formula; symmetry; case; functional; remark; result; expt.
wurtzite Si0.5Ge0.5; P63mc; -2.4% uniaxial strain parallel to [0001]; DFT-r2SCAN; without LO-TO splitting; ω_max(Γ) 426 cm⁻¹; Si0.5Ge0.5 (diamond-type random alloy, Fd-3m): highest zone-centre phonon 490 cm⁻¹ (film, 300 K, Raman scattering)
FeNiB; Ima2; at a pressure of 8 GPa; DFT-PBEsol; -; "N(E) within ~0.2 eV of EF 0.781 states/eV per atom; DOS spin polarization near EF -32.35 %; highest spin moment of any atom 1.729 μ_B"; -
CdZnGe2O6; R3; -; SevenNet-l3i5 (machine-learned potential); -; bulk modulus 110 GPa; -
Cs3Rb2Br2I3; I4/mmm; +2.4% uniaxial strain along [001], other dimensions held; DFT-PBE; -; "hole eff. mass (directional harmonic avg.) 1.162 m_0; energy relative to the unstrained structure 2.649 meV/atom; σ (uniaxial, tension positive) 0.667 GPa"; -
MoS2; -; free-standing 2D crystal, ε_biax = +1.6% in plane; DFT-PBEsol; -; theoretical lowest direct band-gap energy E_dir 1.630 eV; -
TiHfCN; P4/mmm; -2% biaxial strain in the (001) plane; DFT-PBE; without LO-TO splitting; ω_max(Γ) 596 cm⁻¹; -
L21 Ni2MnGa; -; +4.5% biaxial strain parallel to (111); DFT-PBE; -; "N(E) within ~0.2 eV of EF 0.702 states/eV per atom; average band velocity magnitude at EF 4.238 10⁵ m/s; DOS spin polarization near EF -37.55 %; highest spin moment of any atom 3.755 μ_B"; unstrained Ni2MnGa (L2_1, Fm-3m): ordered moment 2.74 μB (for Mn, extrapolated to 0 K, polarised neutron scattering)
YTlBr4; Cmmm; +1.5% uniaxial strain parallel to [001]; DFT (LDA); -; theoretical band gap Eg 2.46 eV; -
Y2GaVO7; Cm; -; DFT-PBEsol; doubtful; electron band mass 3.84 m_0; -
TiTaC; R3m; -; DFT-PBEsol; -; "N(E) within ~0.2 eV of EF 0.670 states/eV per atom; average band velocity magnitude at EF 3.613 10⁵ m/s"; -
PtCo3GeS2; R-3m; on the lattice of PtCo3SnS2; DFT-PBEsol; -; "N(E) within ~0.2 eV of EF 0.947 states/eV per atom; DOS spin polarization near EF -34.77 %; highest spin moment of any atom 0.906 μ_B"; -
FePdAs2Se2; P21; at a pressure of 7.5 GPa; DFT-PBEsol; -; "distance from iron to the furthest atom in its first coordination sphere 2.348 Å; relative volume change -4.812 %"; -